revPBE predicts that L10 NiFe (space group P4/mmm) (+3% uniaxial strain along [001], other dimensions held) has a net spin moment of 1.7 μ_B/atom. As measured, unstrained NiFe (alloy, Fm-3m) has a saturation moment per atom of 1.64 μB (magnetic induction).
DFT-PBE gives Mn<sub>2</sub>FeO<sub>3</sub> (space group P2/m) (-0.75% biaxial strain in the (001) plane) a net spin moment of 2.2 μ_B/atom.